Computed values

[revPBE+D3(BJ)] Zn2PBr [R3m] (remark: doubtful: it includes the strain energy of another functional's geometry): formation enthalpy = -0.4 eV per atom
[HSE06@PBE] β-Ga2O3 [C2/m], (100) surface, 17.9 Å film: electron affinity = 4.4 eV; vs measured: electron affinity = 4 eV (single crystal, (100) face, photoemission spectroscopy)